DFT results

According to BEEF-vdW, chalcopyrite FeAgSe2 has a spin moment of iron of 3.23 Bohr magnetons.
At the revPBE+D3 level, inverse Heusler GaCoFe2 shows a spin moment of iron of 2.55 Bohr magnetons and a spin moment of cobalt of 1.08 Bohr magnetons.
According to vdW-DF3-opt2, orthorhombic iron disilicide has a spin moment of iron of 0.00 Bohr magnetons.
According to revPBE, ordered scheelite-type bismuth iron molybdate has a spin moment of iron of 3.61 Bohr magnetons.
According to rVV10, L12 Fe3Pt (space group Pm-3m) has a spin moment of iron of 2.71 Bohr magnetons and a spin moment of platinum of 0.42 Bohr magnetons. Experimentally, Fe3Pt (Pm-3m) has an ordered moment of 2.7 μB (Cu3Au type, for Fe, 4.2 K, atomically ordered) and an ordered moment of 0.5 μB (ordered fcc, for Pt).
At the rev-vdW-DF2 level, double perovskite cesium sodium iron chloride (space group #225) shows a spin moment of iron of 3.83 Bohr magnetons. Measurements on it find an ordered moment of 3.4 μB (for Fe, 1.5 K, neutron powder diffraction).
According to RPBE, potassium ferrite (space group #61) has a spin moment of iron of 3.29 Bohr magnetons. When it is measured, the ordered moment is 3.91 μB (for Fe).
According to r²SCAN, orthorhombic Fe2CuS3 has a spin moment of iron of 3.24 Bohr magnetons. In experiments on Fe2CuS3 (Pnma), the ordered moment is 3.2 μB (orthorhombic cubanite, single crystal, for Fe, neutron diffraction).
At the PBE+D3 level, Fe2Ge3 (space group P-4c2) shows a spin moment of iron of 0.00 Bohr magnetons.
At the revPBE level, tetragonal iron(II) telluride shows a spin moment of iron of 2.55 Bohr magnetons. When it is measured, the ordered moment is 2 μB (for Fe, approximate value, slight excess Fe, neutron diffraction).
At the optB88-vdW level, kamiokite (Mo3Fe2O8) shows a spin moment of iron of 3.29 Bohr magnetons and a spin moment of molybdenum of 0.06 Bohr magnetons. As measured, it has an ordered moment of 4.61 μB (hexagonal polar, for Fe, 1.7 K, neutron powder diffraction).
According to LDA, Fe2BP3O12 (space group P63/m) has a spin moment of iron of 3.66 Bohr magnetons.
At the B3LYP level, Fe2As (space group P4/nmm) shows a spin moment of iron of 3.09 Bohr magnetons. In the lab, it shows an ordered moment of 2.05 μB (Cu2Sb type, for Fe, site M(II)).
At the PBE0 level, spinel FeCr2S4 (space group Fd-3m) shows a spin moment of iron of 3.45 Bohr magnetons and a spin moment of chromium of 2.79 Bohr magnetons. When it is measured, the ordered moment is 3.69 μB (for Fe, at 4 K, by neutron diffraction, on a powder) and the ordered moment is 2.64 μB (cubic spinel, for Cr, 4 K, neutron powder diffraction).
At the RPBE level, Fe4LaSb12 (space group #204) shows a spin moment of iron of 0.37 Bohr magnetons.
According to PBE+U, RbFeMo2O8 (space group P-3m1) has a spin moment of iron of 3.97 Bohr magnetons. Measurements on RbFeMo2O8 (P-3) find an ordered moment of 3.9 μB (for Fe, 2 K, neutron diffraction).
At the PBE level, ilmenite (iron(II) titanate) shows a spin moment of iron of 3.37 Bohr magnetons. Experimentally, it has an ordered moment of 4 μB (for Fe, approximate, neutron diffraction).
According to r²SCAN+D4, szomolnokite (FeSO4·H2O) (space group C2/c) has a spin moment of iron of 3.41 Bohr magnetons.
At the BLYP level, bcc iron shows a spin moment of iron of 2.26 Bohr magnetons. When Fe (Im-3m) is measured, the ordered moment is 2.22 μB (bcc, for Fe, polarised neutron diffraction).
According to revTPSS, copper iron selenide (space group #111) has a spin moment of iron of 2.83 Bohr magnetons.
According to PBE0, iron phosphorus trisulfide (space group #12) has a spin moment of iron of 3.57 Bohr magnetons. Experimentally, it has an ordered moment of 4.52 μB (monoclinic layered, single crystal, for Fe, 2 K, single-crystal neutron diffraction).
At the r²SCAN+D4 level, lawrencite (ferrous chloride) (space group #166) shows a spin moment of iron of 3.54 Bohr magnetons. Measurements on FeCl2 (R-3m) find an ordered moment of 4.4 μB (hexagonal, for Fe, neutron diffraction).
According to BEEF-vdW, magnetite (ferroferric oxide) (space group #227) has a spin moment of iron of 3.49 Bohr magnetons. Experiment gives Fe3O4 (Fd-3m) an ordered moment of 3.7 μB (powder, for Fe, 298 K, B (octahedral) site, room temperature uncertain).
According to r²SCAN-L, Al2Fe3Si4 (space group #63) has a spin moment of iron of 0.00 Bohr magnetons.